First-principles data

[PBE+D3(BJ)] hexagonal Ba2H3NO6 (P-62m, hexagonal), +2% uniaxial strain along [0001]: calculated minimum direct band gap = 2.828 eV
[GW (G0W0@LDA)] wurtzite AlSb (P63mc, hexagonal): calculated minimum direct band gap = 1.393 eV; vs measured: AlSb (zincblende, F-43m): smallest direct gap = 2.2 eV (300 K)
[GW (G0W0@PBE)] C2Si (P3m1): calculated minimum direct band gap = 4.162 eV
[HSE06] tetragonal TeMoO6 (P4/mbm, tetragonal): calculated minimum direct band gap = 1.446 eV
[r2SCAN] tetragonal ordered Cs0.5Rb0.5H (P4/mmm, tetragonal): calculated minimum direct band gap = 2.494 eV
[HSE06@PBE] tetragonal Sr2AgGaO4 (P4/mmm, tetragonal), +3% shear strain between [110] and [001]: calculated minimum direct band gap = 3.249 eV
[HSE06@PBE] In3AlO6 (Cm): calculated minimum direct band gap = 2.446 eV
[r2SCAN] ZnS (P63mc), started as P63mc (form 1): calculated minimum direct band gap = 2.727 eV; vs measured: ZnS (zincblende, F-43m): band gap = 3.8 eV (direct)
[r2SCAN] cubic HfNiGe (F-43m, cubic): calculated minimum direct band gap = 1.551 eV
[HSE06] trigonal ordered AgCl0.5Br0.5 (P3m1, trigonal): calculated minimum direct band gap = 2.467 eV
[PBEsol0] rhombohedral ordered AlAs0.75Sb0.25 (R3m, rhombohedral), +2% biaxial strain in the (0001) plane: calculated minimum direct band gap = 1.776 eV
[HSEsol] rhombohedral Mg2AsCl (R3m, rhombohedral): calculated minimum direct band gap = 0.542 eV
[r2SCAN] β-Si3N4 (P63/m), -2% uniaxial strain along [1-100]: calculated minimum direct band gap = 5.154 eV; vs measured: unstrained Si3N4 (Fd-3m): band gap = 5.05 eV
[PBEsol] monoclinic In2GaAlO6 (Cm, monoclinic), +2.25% shear strain between [001] and [010]: calculated minimum direct band gap = 1.905 eV
[rev-vdW-DF2] monoclinic Cu6SnMoS8 (Pm, monoclinic), -0.5% biaxial strain in the (001) plane: calculated minimum direct band gap = 0.551 eV
[WC] SnGeTe2 (R3m): calculated minimum direct band gap = 0.528 eV